Compound	System	measured	Functional	Remark	Maximum zone-center phonon frequency (no LO-TO splitting) [cm-1]
TaAsBr	free-standing 2D crystal	-	r²SCAN	without LO-TO splitting	242
wurtzite aluminum nitride	+1.5% biaxial strain in the (0001) plane, other dimensions held	AlN (F-43m): highest zone-centre phonon 646 cm⁻¹ (film, infrared spectroscopic ellipsometry)	GGA-PBEsol	without LO-TO splitting	695